Simulation summary

zinc-blende ZnS [F-43m] by revPBE+D3 (remark: without LO-TO splitting) → highest Γ-point phonon frequency 286 cm^-1; vs measured: highest zone-centre phonon = 278 cm⁻¹ (at 16 K, by Raman scattering)
C14 HfMn2 by LAK (remark: in its own antiferromagnetic order) → magnetic moment per atom 0.0 μ_B/atom
demicheleite-(I) (BiSI), geometry optimized at the r²SCAN+rVV10 level by LC-ωPBE → calculated E_gap 6.9 eV; vs measured: band gap = 1.63 eV (band-edge photoluminescence peak at room temperature)
wurtzite CdS [P6_3mc] by DFT-PBE (remark: without LO-TO splitting) → highest Γ-point phonon frequency 280 cm^-1; vs measured: CdS (F-43m): highest zone-centre phonon = 246 cm⁻¹ (film, 4.1 nm, 100 K, in situ resonant Raman)
Al2 Co3 O12 Si3 [Ia-3d] by r2SCAN+D3 (remark: D3 may have made this false) → stiffness matrix element C33 327 GPa, stiffness matrix element C44 95.5 GPa, stiffness matrix element C66 95.5 GPa
α-SrSiO3 [C2/c] by r2SCANh → E_form -3.3 eV per atom; vs measured: formation enthalpy = -371.2 kcal/mol, or -3.219 eV/atom (single crystal, 298 K)
Be4Si2O7(OH)2 [Cmc21] by BLYP → calculated direct band gap 5.83 eV
Br2 Ti1 [P-3m1] by BEEF-vdW → Ti spin moment 1.52 μ_B
C15 LuRh2 [Fd-3m] by r2SCAN+D3 → E_form -0.8 eV per atom
orthorhombic Fe7C3 [Pnma] by r2SCAN+rVV10 → bulk elastic modulus 256 GPa; vs measured: Fe7C3 (hexagonal, ferromagnetic, P63mc): bulk modulus = 201 GPa (300 K, powder XRD in diamond-anvil cell and multi-anvil press)
B20 CoSi [P213] by r2SCAN-L → atomic volume 11 Å^3/atom
N6 Sr1 [Fddd] by r2SCAN+D3 → unit-cell edge length a 6.098 Å, length of lattice vector b 11.546 Å, c-axis lattice parameter 11.681 Å; vs measured: a = 6.12, b = 11.546, c = 11.826 Å (single crystal, single-crystal X-ray diffraction, on the paper's own axes)
Eu1 K1 S4 Si1 [P2_1] by r2SCAN+rVV10 → Eu spin moment 6.34 μ_B
perovskite KNiF3 [Pm-3m] by DFT-PBEsol → bulk elastic modulus 87 GPa; vs measured: bulk modulus = 85.07 GPa (cubic perovskite, 298 K, adiabatic, from single-crystal elastic constants, ultrasonic pulse)
α-MoSi2 [I4/mmm] by MS2 → E_form -0.4 eV per atom; vs measured: formation enthalpy = -130 kJ/mol
tetragonal CsO2 [I4/mmm] by r2SCAN+D4 → O spin moment 0.31 μ_B
BiCu3O2(SeO3)2Cl francisite by r2SCAN0 → unit-cell edge length a 6.310 Å, length of lattice vector b 9.607 Å, c-axis lattice parameter 7.266 Å; vs measured: a = 6.354, b = 9.63, c = 7.22 Å (diffraction, on the paper's own axes)
gamma-LiAlO2 by rev-vdW-DF2 → E_form -2.9 eV per atom; vs measured: formation enthalpy = -1188 kJ/mol (298.15 K, isoperibol solution calorimetry)
C6 Cr1 O6 [Pnma] by optB86b-vdW → E_form -0.8 eV per atom
La2 Mg1 O6 Ti1 [P2_1/c] by DFT (LDA) → E_form -3.6 eV per atom
rock-salt LaSe [Fm-3m] by DFT-PBEsol → unit-cell edge length a 6.019 Å; vs measured: a = 6.066 Å (NaCl type)
CoBr2 [P-3m1] by r2SCAN0 → atomic volume 26 Å^3/atom
chalcopyrite CuGaS2 [I-42d] by RPBE → static εr 12; vs measured: static permittivity = 7.6
Ba1 O8 Se1 V2 [Pnma] by optB86b-vdW → atomic volume 14 Å^3/atom; vs measured: volume = 14.02 Å³/atom (296 K, diffraction)